r²SCAN+SOC run on cubic Au4CuIn7 in P-43m finished: computed band gap = 0.00 eV
HSE06 run on LiCdBiF6 in P3 finished: computed band gap = 6.02 eV
optB88-vdW run on hexagonal GeIrTi in P-6m2, -0.75% uniaxial strain along [0001] finished: computed band gap = 0.00 eV; vs lab value: unstrained GeIrTi (Pnma): band gap = 0 eV (a metal, no gap)
PBEsol+SOC run on Ba3CaFe2Se9 in P3m1 (remark: not the ground state) finished: computed band gap = 0.00 eV
vdW-DF3-opt2 run on rhombohedral AlInPSb in R3m finished: computed band gap = 0.00 eV
r²SCAN+SOC run on orthorhombic AgMoTaW in Cmm2 finished: computed band gap = 0.00 eV
LDA+U run on orthorhombic AuNa2O2Rb in Pnnm finished: computed band gap = 2.24 eV
HSE06 run on Ag3AuSe2 in R32, +2% uniaxial strain along [11-20], other dimensions held finished: computed band gap = 0.64 eV; vs lab value: unstrained Ag3AuSe2 (I4132): band gap = 0.9 eV (powder, diffuse reflectance)
HSEsol run on tetragonal CaGeZn in P4/nmm, on the lattice of CaZnSn finished: computed band gap = 0.00 eV
r2SCAN run on LiCd2AlSe4 in I-4 finished: computed band gap = 2.21 eV
PBEsol run on rhombohedral Au3Bi2CsK2 in R-3m, on the lattice of CsRb2Au3Bi2 finished: computed band gap = 0.85 eV
WC run on tetragonal AgAuInPt in P42/mmc finished: computed band gap = 0.00 eV
r²SCAN+SOC run on orthorhombic GaPSc2 in Cmcm finished: computed band gap = 0.00 eV
optB88-vdW run on MgPtPdGa in Pmmm finished: computed band gap = 0.00 eV
PBEsol+SOC run on cubic Br6Cs2SrZn in Fm-3m finished: computed band gap = 2.62 eV
r²SCAN+D3(BJ)-ATM run on monoclinic Al2As2GaInSb2 in Cm finished: computed band gap = 0.63 eV